First-principles data

| Compound | Symmetry | System | Theory | Remark | Result | observed |
|---|---|---|---|---|---|---|
| hexagonal TiS₂ | P6₃/mmc | ultrathin sheet, 2L | rev-vdW-DF2 | - | mean distance to the nearest neighbour 2.441 Å; height between the outermost atoms 9.089 Å; mean spacing of the layers 6.072 Å | - |
| brookite TiO₂ | - | - | Buckingham (force field) | - | volume 10.6 Å³/atom | volume 10.72 Å³/atom (diffraction) |
| β-SbO₂ | C2/c | (001) slab, 11.7 Å thick layer | r2SCAN meta-GGA | - | work function 6.62 eV | - |
| tetragonal LiMn₂Se₄ | I4₁/amd | neutral vacancy on the Li sublattice (V_Li), 28-atom simulation cell | DFT (PBE) | - | net spin moment of the cell 26.5 μB; largest spin moment on one atom 3.406 μB | - |
| rhombohedral Hg₃Zn₂SeTe₄ | R3m | - | Stillinger-Weber (force field) | - | shear modulus (Hill average) 17.04 GPa; Young's modulus (Hill average) 45.77 GPa; elastic constant C11 72.15 GPa; elastic constant C12 37.12 GPa; elastic constant C13 34.94 GPa; elastic constant C33 77.83 GPa | - |
| wurtzite InP | - | (101̄0) slab, 14.3 Å thick layer | r2SCAN meta-GGA | doubtful: it includes the strain energy of another functional's geometry | surface energy 0.64 J/m2 | InP (F-43m): surface energy 0.86 J/m² (single crystal, (110) face, indentation bend fracture) |
| GaAl2Sb3 | P3m1 | P substituting for Sb (next to 1 Al and 3 Ga), 1 in 12 | PET-OMat-S (machine-learned potential) | - | substitution energy -0.28 eV | - |
| orthorhombic HfTi₃CN | Amm2 | W-for-Hf substitution (W_Hf), 1 in every 4 substituted | DFT (PBEsol) | - | substitution energy 0.55 eV | - |
| tetragonal LaIrP | I4₁md | - | r2SCAN meta-GGA | - | lattice constant a 4.167 Å; lattice constant c 14.27 Å; density 9.705 g/cm³; mean distance to the nearest neighbour 2.628 Å; shortest distance between two atoms 2.390 Å | a = 4.149, c = 14.278 Å (X-ray diffraction) |
| monoclinic Ga₅AlN₆ | Cm | neutral vacancy on the N sublattice (V_N) (site 6 of 6), 24-atom supercell, elemental reference states | DFT (PBEsol) | - | formation energy 3.71 eV | - |
| WC-type NbN | - | (112̄0) slab, 10.3 Å thick layer | DFT-LDA | - | calculated band gap 0.00 eV | bulk NbN (phase not stated): band gap 0 eV (a metal, no gap) |
| triclinic Li₆Sb₂Se₅S | P1 | - | DFT (PBE) | - | formation energy -0.90 eV/atom | - |
| SiGe₅P₆ | - | ultrathin sheet | HSE06@PBE | doubtful: the result may have an error that comes from the set-up or the analysis | ionization potential 6.11 eV | - |
| ZrSSe | P3m1 | sheet, 3 layers | GLLB-SC | - | calculated smallest direct gap 2.120 eV | - |
| zircon-type LuAsO₄ | - | - | PET-OMat-S (machine-learned potential) | - | volume 12.8 Å³/atom | volume 12.53 Å³/atom (diffraction) |
| NaCl-type GdS | - | (110) slab, 9.8 Å thick layer | SevenNet-l3i5 (machine-learned potential) | not the ground state | surface energy 0.99 J/m2 | - |
| orthorhombic CoCuO₄ | Cmmm | (100) slab, 9.1 Å thick layer | revPBE | doubtful: it includes the strain energy of another functional's geometry | surface energy 0.65 J/m2 | - |
| zinc-blende MgO | - | (110) slab, 11.2 Å thick layer | DFT-LDA | - | mean distance to the nearest neighbour 1.922 Å; distance between the film's outermost nuclei 9.508 Å; shortest distance between two atoms 1.859 Å | - |
| rock-salt PbSe | Fm3̄m | (001) slab, 15.2 Å thick layer | DFT (PBE) | - | calculated smallest direct gap 0.680 eV | bulk PbSe (rocksalt, Fm-3m): smallest direct gap 0.29 eV (300 K) |
| ScHf5 | P-62m | - | DFT (PBEsol) | - | volume 21.7 Å³/atom | - |
| MoNi | P4/nmm | - | DFT (PBE) | - | density of states within about 0.2 eV of the Fermi level 1.256 states/eV per atom; mean Fermi velocity 2.136 10⁵ m/s | - |
| orthorhombic TaNbN₂ | Pmma | Zr-for-Nb substitution (Zr_Nb), 1 in every 8 substituted | LAK | doubtful: it includes the strain energy of another functional's geometry | substitution energy -1.09 eV | - |
| trigonal GaAlN₂ | P3m1 | (112̄0) slab, 9.4 Å thick layer | DFT (PBEsol) | - | ionization potential 5.87 eV | - |
| monoclinic Zr₃TaSe₈ | P2/m | ultrathin sheet, 1-layer slab | optB88-vdW | doubtful: it includes the strain energy of another functional's geometry | formation energy -1.16 eV/atom | - |
| rhombohedral NaYS₂ | R3̄m | neutral Cu interstitial defect (Cuᵢ), 28-atom supercell, elemental reference states | DFT-LDA | doubtful: it includes the strain energy of another functional's geometry | formation energy 1.78 eV | - |
| α-Co | P6₃/mmc | (0001) slab, 15.9 Å thick layer | DFT (PBEsol) | - | work function 5.15 eV | work function 5.1 eV (hcp, (0001) face, 300 K, photoemission) |
| rhombohedral InSnPBr | R3m | - | DFT-LDA | - | density of states within about 0.4 eV of the Fermi level 0.375 states/eV per atom | - |
| monoclinic SnSi₄C₅ | Cm | neutral vacancy on the C sublattice (V_C) (site 3 of 5), 30-atom supercell, elemental reference states | DFT (PBEsol) | - | formation energy 4.47 eV | - |
| rhombohedral GaS | R3̄m | ultrathin sheet, 1-layer slab | HSE06@PBE | - | calculated band gap 3.47 eV | GaS (3-layer polytype, R-3m): band gap 2.55 eV (film, room-temperature photoluminescence) |
| NiCu2 | Fm-3m | (111) surface, 9.3 Å film | DFT (PBEsol) | - | mean distance to the nearest neighbour 2.306 Å; distance between the film's outermost nuclei 7.288 Å; shortest distance between two atoms 2.252 Å | - |
| LiO4I | I41/a | - | PBE+D3(BJ) | - | electron effective mass 0.47 m_e | - |
| hexagonal CaAgGe | P6̄2m | In-for-Ag substitution (In_Ag), 16.7% In doping | TPSS | - | density of states within about 0.4 eV of the Fermi level 0.444 states/eV per atom | - |